First-principles data

[PBEsol] dhcp Al, substitutional B dopant (B_Al) (site 1 of 2), doped at 1 in 36, biaxially strained by +2% in the (0001) plane: unit-cell parameter a = 2.893 Å, c = 9.187 Å, doped-site bond distance d_avg, averaged over the 12 nearest neighbours = 2.951 Å, change in cell volume per atom = -0.188 %
[PBEsol] SZn (Cm, No. 8), Sb substitutional on S (Sb_S) (site 1 of 5), 1 in every 15 substituted: unit-cell parameter a = 6.593 Å, lattice parameter b = 3.806 Å, c = 15.89 Å, doped-site bond distance d_avg, averaged over the 4 nearest neighbours = 2.542 Å, change in cell volume per atom = 2.937 %
[PBEsol] LaPd₅ (P6/mmm, No. 191): unit-cell parameter a = 5.299 Å, c = 4.425 Å, mass per unit volume = 10.36 g/cm^3, average nearest-neighbor distance = 2.731 Å, average distance from Pd to its 6 nearest neighbors = 2.674 Å; vs experimental value: a = 5.3, c = 4.431 Å (diffraction)
[PBE] fluorite-type Al₂Pt (Fm3̄m, No. 225), Ga substitutional on Al (Ga_Al), 1 in every 16 substituted: unit-cell parameter a = 5.947 Å, doped-site bond distance d_avg, averaged over the 4 nearest neighbours = 2.595 Å, change in cell volume per atom = 0.107 %
[PBEsol] ordered CdS₀.₅Te₀.₅ (P3m1, No. 156): unit-cell parameter a = 4.352 Å, c = 7.147 Å, mass per unit volume = 5.446 g/cm^3, average nearest-neighbor distance = 2.600 Å, average distance from S to its 4 nearest neighbors = 2.582 Å
[LDA] InGa2Al2P5 (Imm2): unit-cell parameter a = 3.887 Å, lattice parameter b = 3.891 Å, c = 27.53 Å
[r2SCAN] KZn4As3 (P4/mmm): unit-cell parameter a = 4.126 Å, c = 10.21 Å
[r2SCAN] ordered InAs₀.₂₅P₀.₇₅ (P4̄3m, No. 215), Se substitutional on As (Se_As), 1 in every 4 substituted: unit-cell parameter a = 5.978 Å, doped-site bond distance d_avg, averaged over the 4 nearest neighbours = 2.732 Å, change in cell volume per atom = 1.246 %
[PBE] ScBi2FeO6 (R3), Ti substituting for Fe, 1 in 4: unit-cell parameter a = 5.725 Å, c = 14.39 Å, doped-site bond distance d_avg, averaged over the 6 nearest neighbours = 2.018 Å, change in cell volume per atom = 0.273 %
[r2SCAN] CSZr₂ MAX phase (P6₃/mmc, No. 194), N substitutional on S (N_S), N doping level: 25%: unit-cell parameter a = 3.376 Å, c = 12.00 Å, doped-site bond distance d_avg, averaged over the 6 nearest neighbours = 2.442 Å, change in cell volume per atom = -4.582 %
[PBEsol] BiCuOTe (P4/nmm, No. 129): unit-cell parameter a = 3.997 Å, c = 9.524 Å; vs experimental value: a = 4.04, c = 9.52 Å (powder)
[PBE] SSeSn (Imma, No. 74): unit-cell parameter a = 7.539 Å, lattice parameter b = 7.788 Å, c = 10.75 Å, mass per unit volume = 4.835 g/cm^3, average nearest-neighbor distance = 2.656 Å, smallest interatomic separation = 2.619 Å
[PBE] ordered LiTa₀.₅Nb₀.₅O₃ (R3, No. 146): unit-cell parameter a = 5.190 Å, c = 13.96 Å, mass per unit volume = 5.868 g/cm^3, average nearest-neighbor distance = 1.938 Å, average distance from Li to its 6 nearest neighbors = 2.180 Å
[PBEsol] ordered Ga₁.₅Al₀.₅NP (P3m1, No. 156), O substitutional on N (O_N) (next to 3 Al and 1 Ga), 1 in every 8 substituted: unit-cell parameter a = 3.549 Å, c = 11.56 Å, doped-site bond distance d_avg, averaged over the 4 nearest neighbours = 2.225 Å, change in cell volume per atom = 2.141 %
[PBEsol] Zn2SeTe (P2), P substituting for Se (site 1 of 2), 1 in 6: unit-cell parameter a = 7.123 Å, lattice parameter b = 4.113 Å, c = 9.126 Å, doped-site bond distance d_avg, averaged over the 4 nearest neighbours = 2.325 Å, change in cell volume per atom = -1.287 %
[PBE] AlB₃Ga₄N₈ (Pmm2, No. 25), Ge substitutional on Ga (Ge_Ga) (site 2 of 3), 1 in every 8 substituted: unit-cell parameter a = 2.928 Å, lattice parameter b = 5.922 Å, c = 8.566 Å, doped-site bond distance d_avg, averaged over the 4 nearest neighbours = 1.869 Å, change in cell volume per atom = 0.438 %
[PBEsol] PdPtS₂ (Pmm2, No. 25): unit-cell parameter a = 3.474 Å, lattice parameter b = 6.083 Å, c = 6.945 Å, mass per unit volume = 8.272 g/cm^3, average nearest-neighbor distance = 2.306 Å, smallest interatomic separation = 2.304 Å
[r2SCAN] PdTh (Pnma, No. 62): unit-cell parameter a = 7.307 Å, lattice parameter b = 4.577 Å, c = 5.843 Å; vs experimental value: a = 7.249, b = 4.571, c = 5.856 Å (diffraction, on the paper's own axes)
[PBE] As₂P₂Zn₄Zr (P4/mmm, No. 123), Ge substitutional on As (Ge_As) (8-fold site), Ge doping level: 12.5%: unit-cell parameter a = 3.956 Å, c = 11.54 Å, doped-site bond distance d_avg, averaged over the 8 nearest neighbours = 2.612 Å, change in cell volume per atom = -0.379 %
[PBEsol] CsF₆NaRbSc (F4̄3m, No. 216), Sr substitutional on Cs (Sr_Cs), 1 in every 4 substituted: unit-cell parameter a = 8.619 Å, doped-site bond distance d_avg, averaged over the 12 nearest neighbours = 2.817 Å, change in cell volume per atom = -2.609 %
[PBEsol] ordered Si₀.₇₅Ge₀.₂₅ (P4̄m2, No. 115), As substitutional on Si (As_Si) (next to 2 Ge and 2 Si), 1 in every 24 substituted: unit-cell parameter a = 3.885 Å, c = 5.509 Å, doped-site bond distance d_avg, averaged over the 4 nearest neighbours = 2.461 Å, change in cell volume per atom = 0.123 %
[PBE] ordered AlP₀.₂₅As₀.₂₅Sb₀.₅ (R3m, No. 160): unit-cell parameter a = 4.190 Å, c = 41.14 Å
[PBE] InSi2TaO8 (I-4m2): unit-cell parameter a = 6.589 Å, c = 6.013 Å
[PBE+D3(BJ)] ordered In₀.₅Ga₀.₅Se (P6₃mc, No. 186), Sn substitutional on Ga (Sn_Ga), doped at 1 in 8, biaxially strained by -1.5% in the (0001) plane: unit-cell parameter a = 3.831 Å, c = 16.59 Å, doped-site bond distance d_avg, averaged over the 4 nearest neighbours = 2.694 Å, change in cell volume per atom = -0.109 %
[PBEsol] ordered InAs₀.₆Sb₀.₄ (Cm, No. 8): unit-cell parameter a = 7.677 Å, lattice parameter b = 4.432 Å, c = 18.27 Å
[PBEsol] β-SbO2 (C2/c): unit-cell parameter a = 12.07 Å, lattice parameter b = 4.870 Å, c = 5.407 Å; vs experimental value: a = 12.061, b = 4.836, c = 5.383 Å (single crystal, single-crystal X-ray diffraction, on the paper's own axes)
[PBE] D019 Mg₀.₂₅Cd₀.₇₅: unit-cell parameter a = 6.314 Å, c = 5.059 Å, mass per unit volume = 6.875 g/cm^3, average nearest-neighbor distance = 3.114 Å, smallest interatomic separation = 3.114 Å; vs experimental value: a = 6.23, c = 5.05 Å (DO19)
[PBEsol] ordered Ga₀.₅Al₀.₅N (P3m1, No. 156): unit-cell parameter a = 3.147 Å, c = 15.27 Å
[rev-vdW-DF2] WMo3Se4Te4 (Pm), As substituting for Te (site 4 of 4), 25% As: unit-cell parameter a = 5.856 Å, lattice parameter b = 3.406 Å, c = 13.30 Å, doped-site bond distance d_avg, averaged over the 3 nearest neighbours = 2.560 Å, change in cell volume per atom = -3.827 %
[PBE] Al3As2Sb (P3m1): unit-cell parameter a = 4.173 Å, c = 10.23 Å
[r²SCAN+D3(BJ)] ordered WS₀.₅Se₁.₅ (P3m1, No. 156), Mo substitutional on W (Mo_W) (next to 3 S and 3 Se), 1 in every 8 substituted: unit-cell parameter a = 3.264 Å, c = 12.90 Å, doped-site bond distance d_avg, averaged over the 6 nearest neighbours = 2.476 Å, change in cell volume per atom = 0.071 %
[PBE] MoNb (Cmmm, No. 65): unit-cell parameter a = 3.211 Å, lattice parameter b = 4.575 Å, c = 13.78 Å, mass per unit volume = 9.293 g/cm^3, average nearest-neighbor distance = 2.748 Å, smallest interatomic separation = 2.704 Å